DFT results

| compound | symmetry | case | method | remark | calculated energy gap [eV] | experiment |
|---|---|---|---|---|---|---|
| cubic ordered Al0.75In0.25N | P-43m, no. 215 | ordered P-42m structure | SCAN | - | 3.00 | - |
| trigonal WSSe | P-3m1, no. 164 | - | GW (G0W0@PBE) | - | 1.13 | WSSe (P3m1): optical gap 1.89 eV (film, 1 layer, 4 K, reflectance contrast and photoluminescence) |
| tetragonal WGeSi | I4mm, no. 107 | +0.75% equibiaxial strain in (001) | PBEsol | - | 0.00 | - |
| MgO | Fm-3m | - | LDA | - | 5.03 | band gap 7.8 eV (magnesia) |
| TiSnPt2S8 | C2/m | +2.4% biaxial strain in the (001) plane | GFN1-xTB (tight binding) | doubtful: it relaxed to a cell whose proportions differ from the given one's by over 8% | 0.46 | - |
| SnSiO4 | Cmmm | +2.4% biaxial strain in the (001) plane, other dimensions held | GW (G0W0@PBE) | - | 3.49 | - |
| double perovskite Na2LiAlH6 | - | +2% strain applied along the [110] axis | HSE06@PBE | - | 3.68 | - |
| rhombohedral ordered In0.5GaAl0.5O3 | R3, no. 146 | -1.5% equibiaxial strain in (0001) | rSCAN | - | 3.24 | - |